According to PBEsol, trigonal Co2Al2Si (No. 164) (compare: elements) has a V_PBEsol of 12.64 Å³ per atom and a PBEsol formation energy of -0.585 eV atom⁻¹.
According to PBEsol, Hf2AlN MAX phase (compare: mixture) has a V_PBEsol of 15.41 Å³ per atom and a PBEsol formation energy of -1.164 eV atom⁻¹.
At the PBEsol level, tetragonal Sc2O (No. 141) (compare: mixture) shows a V_PBEsol of 15.12 Å³ per atom and a PBEsol formation energy of -2.090 eV atom⁻¹.
At the PBEsol level, phoenicochroite (Pb2CrO5) (compare: mixture) shows a V_PBEsol of 16.01 Å³ per atom and a PBEsol formation energy of -1.583 eV atom⁻¹. In the lab, Pb2CrO5 (C2/m) shows a volume of 16.09 Å³/atom (diffraction) and a formation enthalpy of -1172 kJ/mol (298.15 K, acid solution calorimetry).
At the PBEsol level, HfZr5N6 (C2/m) (compare: mixture) shows a V_PBEsol of 11.73 Å³ per atom and a PBEsol formation energy of -1.927 eV atom⁻¹.
According to PBEsol, hexagonal ScBC (No. 194) (compare: mixture) has a V_PBEsol of 8.73 Å³ per atom and a PBEsol formation energy of -0.716 eV atom⁻¹.
At the PBEsol level, YNiGe3 (Cmmm) (compare: mixture) shows a V_PBEsol of 17.52 Å³ per atom and a PBEsol formation energy of -0.661 eV atom⁻¹.
According to PBEsol, columbite-type MgNb2O6 (compare: mixture) has a V_PBEsol of 11.30 Å³ per atom and a PBEsol formation energy of -2.794 eV atom⁻¹. In experiments on it, the volume is 11.31 Å³/atom (diffraction) and the formation enthalpy is -2576 kJ/mol (powder, DSC heat of reaction of MgO with Nb2O5).